{"formula": "B2 RbH", "xc": "DFT (LDA)", "remark": "without LO-TO splitting", "highest-frequency Γ mode without LO–TO splitting [cm-1]": 455}
{"formula": "Cd2HgZnTe4", "sg": "P-4m2", "xc": "Stillinger-Weber (force field)", "lowest Γ-point phonon frequency excluding acoustic modes (imaginary reported as negative) [cm-1]": 42.36}
{"formula": "Cs2MoOF5", "sg": "I4mm", "xc": "PET-OMat-S+D3(BJ) (machine-learned potential)", "remark": "without LO-TO splitting", "highest-frequency Γ mode without LO–TO splitting [cm-1]": 848}
{"formula": "CsBaHgSb", "sg": "F-43m", "xc": "DFT-HSE06", "calculated band-gap energy [eV]": 1.16}
{"formula": "BaCdB2O5", "sg": "C2", "case": "with the lattice vectors of BaMgB2O5", "xc": "DFT-r2SCAN", "mean nearest-neighbour distance [Å]": 1.598, "average distance from the Cd site to its 4 nearest neighbors [Å]": 2.146}
{"formula": "CaAgMgSi2", "sg": "I-4m2", "xc": "DFT-HSE06", "mean density of states in a window of roughly ±0.2 eV centred on E_F [states/eV per atom]": 0.160}
{"formula": "BaEuIr2Ge6", "sg": "Amm2", "xc": "DFT-HSE06", "calculated band-gap energy [eV]": 0.00}
{"formula": "BaLaCuO4", "sg": "I4mm", "case": "+3% biaxial strain in the (001) plane, other dimensions held", "xc": "DFT-PBEsol", "mean density of states in a window of roughly ±0.2 eV centred on E_F [states/eV per atom]": 0.255, "ΔE vs. the undeformed cell [meV/atom]": 20.94, "average in-plane stress (tensile positive) [GPa]": 7.597}
{"formula": "alpha-V2O5", "sg": "Pmmn", "case": "+1% biaxial strain in the (001) plane", "xc": "DFT-PBEsol", "remark": "without LO-TO splitting", "highest-frequency Γ mode without LO–TO splitting [cm-1]": 1017, "lab value": "unstrained V2O5 (Pmmn): highest zone-centre phonon = 992 cm⁻¹ (Raman spectroscopy)"}
{"formula": "MgOF", "sg": "C2/m", "xc": "AFQMC", "energy of cohesion [eV atom⁻¹]": 4.517}
{"formula": "NiPtCl6", "sg": "R-3", "xc": "DFT-r2SCAN", "max. atomic spin moment m_s [μB]": 1.555}
{"formula": "B5P3AsSb", "sg": "R3m", "xc": "PBE0", "atomic volume [Å^3/atom]": 13.2}
{"formula": "Mg2Si2P3Bi", "sg": "C2", "xc": "DFT-r2SCAN", "calculated lowest direct bandgap [eV]": 1.127}
{"formula": "Mo2Si3C5", "sg": "R3m", "case": "ε_biax = +2% in the (0001) plane", "xc": "DFT (LDA)", "atomic volume [Å^3/atom]": 11.3}
{"formula": "Ba2Ca2As2O", "sg": "I4/mmm", "xc": "WC", "hole effective mass m_h* harmonically averaged over directions [m_e]": 0.218}
{"formula": "ordered In0.5Al0.5P", "sg": "R3m", "xc": "DFT-PBEsol", "lowest Γ-point phonon frequency excluding acoustic modes (imaginary reported as negative) [cm-1]": 46.26, "average high-frequency dielectric constant": 9.504, "polarization-averaged long-wavelength refractive index": 3.083, "lab value": "In0.5Al0.5P (alloy, F-43m): refractive index = 2.9251 (film, at 1735.21 nm, spectroscopic ellipsometry at 1.735 µm)"}